GaAl₂As₂Sb (I4̄m2) by PET-OMat-S (machine-learned potential) → minimum optical phonon frequency ω_min at the Γ point (imaginary modes negative) 65.23 1/cm
TlCl (Fm3̄m) by DFT-PBE → harmonic average of the effective mass of holes over crystal directions 0.518 m0; vs expt.: TlCl (phase not stated): hole mass = 0.58 m_e (longitudinal, polaron mass, 100 ellipsoid, at 5 K or lower, cyclotron resonance)
rock salt AgBr by DFT-PBEsol → electron effective mass 0.18 m0; vs expt.: electron mass = 0.288 m_e (rocksalt, polaron mass, cyclotron resonance)
ordered Ga₀.₅Al₀.₅Sb (R3m) by DFT-PBEsol → cell parameter a 4.344 angstrom, c lattice constant 21.28 angstrom, density 4.873 g/cm3, mean NN distance 2.655 angstrom
ordered Ge₀.₇₅Si₀.₂₅ (P4̄m2) by GFN1-xTB (tight binding) → theoretical direct band gap 0.275 eV
CsCl-type TiRu by DFT (LDA) → D(E) averaged from about 0.4 eV below to about 0.4 eV above EF 0.296 states/eV per atom
rock salt MgS by DFT-PBEsol (remark: without LO-TO splitting) → top zone-centre optical mode 243 1/cm; vs expt.: highest zone-centre phonon = 240 cm⁻¹ (infrared spectroscopy)
GaAs, under biaxial strain of -1.5% in the (001) plane by Tersoff (force field) → strain energy per atom 4.425 meV atom⁻¹, average in-plane stress (tensile positive) -2.139 GPa
ordered Hf₀.₅Zr₀.₅NbN₂ (Cmmm) by PET-OMat-S (machine-learned potential) → GH 110.0 GPa, Young's modulus (Voigt–Reuss–Hill average) 289.7 GPa, ν_VRH 0.317, aggregate compressional wave velocity VP 6.654 km/s, speed of sound (shear waves, polycrystal) 3.446 km/s, θD from elastic constants 509.3 K
CaIn2 (P63/mmc) by DFT-PBEsol → cell parameter a 4.858 angstrom, c lattice constant 7.621 angstrom, density 5.750 g/cm3, mean NN distance 2.999 angstrom; vs expt.: a = 4.9, c = 7.75 Å (CaIn2 type)
KLuS2 (R-3m) by PET-OMAD-S (machine-learned potential) → bulk modulus 43 GPa
LiSnP (P4/nmm) by DFT-PBEsol → minimum optical phonon frequency ω_min at the Γ point (imaginary modes negative) 24.69 1/cm